First-principles data

Task: estimate the CAM-B3LYP result for perovskite terbium scandate (on the r2SCAN structure) (remark: 4f levels left out).
Answer: calculated E_g^dir 9.58 eV
In experiments on TbScO3 (Pnma), the band gap is 5.61 eV (film, ellipsometry).

Q: What does r²SCAN0 give for Na₅Al₃F₁₄ (P4/mnc)?
A: The calculated E_g^dir is 10.65 eV.

Task: estimate the HSEsol result for RbSb (P212121).
Answer: calculated E_g^dir 1.10 eV
When it is measured, the band gap is 0.88 eV.

Q: What does HSE give for Na₃Li(SO₄)₂·6H₂O (R3c)?
A: The calculated E_g^dir is 7.00 eV.

Task: estimate the B3LYP result for Sr₂CuO₂Br₂ (I4/mmm) (remark: it relaxed far from the starting structure).
Answer: calculated E_g^dir 3.27 eV

Task: estimate the an optimally tuned hybrid result for calcium oxide (CaO) (on the r2SCAN structure).
Answer: calculated E_g^dir 6.80 eV
When it is measured, the smallest direct gap is 6.88 eV (NaCl type, single crystal, 2 K, direct gap at X point).

Q: What does HSEsol give for Ba2BiFeS5 (Pnma)?
A: The calculated E_g^dir is 2.21 eV.
As measured, Ba2BiFeS5 (Pnma) has a band gap of 1.28 eV (orthorhombic Pnma, powder, UV-vis-NIR absorption).

Q: What does HSE give for TlAsSe2 (P21/c) (remark: it relaxed far from the starting structure)?
A: The calculated E_g^dir is 1.82 eV.

Task: estimate the B3LYP result for B1 silver bromide (on the r2SCAN structure).
Answer: calculated E_g^dir 4.05 eV
In experiments on AgBr (phase not stated), the smallest direct gap is 4.44 eV (4.2 K, exciton peak plus binding energy, optical absorption).

Task: estimate the SCAN result for monoclinic sodium antimony disulfide (C2/c).
Answer: calculated E_g^dir 0.99 eV
When NaSbS2 (alloy, Fm-3m) is measured, the smallest direct gap is 2.0 eV (film, optical absorption).

Q: What does G0W0@HSE06 give for cubic yttrium oxide (Ia-3) (on the r2SCAN structure)?
A: The calculated E_g^dir is 6.67 eV.
In the lab, it shows a band gap of 5.6 eV (approximate).

Task: estimate the revPBE result for Gd-211 (Gd211).
Answer: calculated E_g^dir 0.96 eV

Task: estimate the GGA-PBEsol result for Na₂Zn₃(SeO₃)₄ (C2/c).
Answer: calculated E_g^dir 3.67 eV

Q: What does r²SCANh give for Tl2BiP2S7 (C2/c) (on the r2SCAN+rVV10 structure)?
A: The calculated E_g^dir is 2.95 eV.

Task: estimate the HSE06, corrected for spin-orbit coupling result for PbVO₃Cl (Pnma).
Answer: calculated E_g^dir 3.51 eV
As measured, it has a band gap of 2.25 eV (powder, diffuse reflectance).

Task: estimate the r²SCAN result for orthorhombic BaBr2 (Pnma).
Answer: calculated E_g^dir 4.79 eV

Q: What does r²SCANh give for BaAl₄Se₇ (Pc) (on the r2SCAN+rVV10 structure)?
A: The calculated E_g^dir is 3.48 eV.

Q: What does G0W0@PBE give for Ba₂SmInSe₅ (Cmc2₁) (on the r2SCAN+rVV10 structure) (remark: 4f levels left out)?
A: The calculated E_g^dir is 2.17 eV.

Task: estimate the CAM-B3LYP result for indium hydroxide (In(OH)₃) (R-3) (on the r2SCAN structure).
Answer: calculated E_g^dir 7.85 eV
Experimentally, In(OH)3 (Im-3) has a band gap of 5.17 eV.

Task: estimate the HSE06+D3 result for CrF3 (R-3c) (remark: D3 may have made this false).
Answer: calculated E_g^dir 5.29 eV

Task: estimate the HSEsol result for ZrW2O8 (P213).
Answer: calculated E_g^dir 5.31 eV
Experimentally, ZrW2O8 (P213) has a band gap of 4.0 eV (powder).

Q: What does HSEsol give for hydrogen trititanate (Ti₃O₅(OH)₂) (C2/m)?
A: The calculated E_g^dir is 4.95 eV.
When Ti3O5(OH)2 (layered trititanate, C2/m) is measured, the band gap is 3.65 eV (nanostructure, UV-vis diffuse reflectance).

Task: estimate the evGW0 result for antifluorite Mg2Ge (Fm-3m) (on the r2SCAN structure).
Answer: calculated E_g^dir 1.97 eV
In the lab, it shows a smallest direct gap of 1.64 eV (antifluorite, E0 transition at k = 0, tentative assignment, electroreflectance).

Task: estimate the PBE0 result for europium monoxide (EuO) (Fm-3m).
Answer: calculated E_g^dir 1.00 eV
Experiment gives it an optical gap of 1.12 eV (fcc, 4f to 5d t2g gap).

Task: estimate the G0W0@r²SCAN result for tetragonal YLF (on the r2SCAN structure).
Answer: calculated E_g^dir 12.53 eV
Experiment gives it a band gap of 10.3 eV (scheelite, single crystal).

Task: estimate the r²SCAN result for stibnite Sb2S3 (Pnma).
Answer: calculated E_g^dir 1.62 eV
Experimentally, it has a smallest direct gap of 1.72 eV (single crystal, optical absorption).

Task: estimate the DD-r²SCANH result for ErBiW₂O₉ (Pnma) (on the r2SCAN structure) (remark: 4f levels left out).
Answer: calculated E_g^dir 5.13 eV

Task: estimate the an optimally tuned hybrid with spin-orbit coupling result for α-GeSe (Pnma) (on the r2SCAN+rVV10 structure).
Answer: calculated E_g^dir 1.37 eV
When it is measured, the smallest direct gap is 1.15 eV (single crystal, room-temperature absorption).

Q: What does LAK give for strontium hafnate (SrHfO₃) (Pnma) (on the r2SCAN structure)?
A: The calculated E_g^dir is 5.02 eV.
As measured, SrHfO3 (Pnma) has a band gap of 6.1 eV (film, spectroscopic ellipsometry).

Task: estimate the PBE0 result for Ag₂Nb(S₂)(P₂S₆) (Pnma).
Answer: calculated E_g^dir 3.47 eV

Q: What does rVV10 give for claudetite (arsenic trioxide) (P2₁/c)?
A: The calculated E_g^dir is 3.66 eV.
Experimentally, it has a band gap of 4.0 eV (monoclinic).

Q: What does B3LYP give for cesium bismuth telluride (CsBi₄Te₆) (C2/m) (remark: it relaxed far from the starting structure)?
A: The calculated E_g^dir is 1.25 eV.
Measurements on CsBi4Te6 (C2/m) find a band gap of 0.1 eV (approximate value).